Formula; Symmetry; Case; Method; Result; experiment
CsCl-type TiCo; -; -; DFT (r2SCAN); "cell parameter a 2.987 Å; theoretical density 6.654 g/cm³; mean nearest-neighbour distance 2.587 Å; min. Co–1NN distance 2.587 Å; longest Co–X distance (X = first-shell neighbor) 2.587 Å"; a = 2.995 Å (CsCl type)
Cd3Hg3Se2Te4; #8; +2.4% uniaxial strain along [010]; DFT (r2SCAN); "cell parameter a 16.71 Å; lattice parameter b 4.657 Å; lattice parameter c 10.71 Å; theoretical density 6.661 g/cm³; mean nearest-neighbour distance 2.748 Å; min. Se–1NN distance 2.663 Å"; -
M'-YTaO4; P2/c; -1.5% biaxial strain in the (010) plane; DFT (r2SCAN); "cell parameter a 5.039 Å; lattice parameter b 5.540 Å; lattice parameter c 5.226 Å; theoretical density 7.650 g/cm³; mean nearest-neighbour distance 1.963 Å; min. Ta–1NN distance 1.863 Å"; YTaO4 (M' monoclinic, P2/c): a = 5.295, b = 5.46, c = 5.108 Å (300 K, P2/a setting, powder XRD, on the paper's own axes), density 7.55 g/cm³ (lightly doped phosphor)
CsBeBr3; Cmc21; -; hybrid DFT (HSE06); "cell parameter a 7.594 Å; lattice parameter b 15.28 Å; lattice parameter c 6.281 Å; theoretical density 3.477 g/cm³; mean nearest-neighbour distance 2.469 Å; average distance d_avg from Cs to the 8 nearest atoms 3.799 Å"; -
Mg4ZnS2Se3; Imm2; -1.5% biaxial strain in the (001) plane; DFT (r2SCAN); "cell parameter a 4.023 Å; lattice parameter b 20.13 Å; lattice parameter c 5.884 Å; theoretical density 3.232 g/cm³; mean nearest-neighbour distance 2.442 Å; min. Se–1NN distance 2.469 Å"; -
Sn2GeSi9; #156; -; DFT (r2SCAN); "cell parameter a 3.967 Å; lattice parameter c 19.81 Å; theoretical density 3.462 g/cm³; mean nearest-neighbour distance 2.407 Å; min. Sn–1NN distance 2.511 Å; longest Sn–X distance (X = first-shell neighbor) 2.602 Å"; -
ordered AlAs0.75Sb0.25; #25; at 3 GPa; DFT (r2SCAN); "cell parameter a 4.049 Å; lattice parameter b 8.108 Å; lattice parameter c 5.719 Å; theoretical density 4.020 g/cm³; mean nearest-neighbour distance 2.455 Å; min. Sb–1NN distance 2.587 Å"; -
InGaAl2N4; P-42m; +0.8% biaxial strain in the (110) plane; DFT (r2SCAN); "cell parameter a 4.566 Å; lattice parameter c 4.594 Å; theoretical density 5.107 g/cm³; mean nearest-neighbour distance 1.949 Å; min. Ga–1NN distance 1.981 Å; longest Ga–X distance (X = first-shell neighbor) 1.985 Å"; -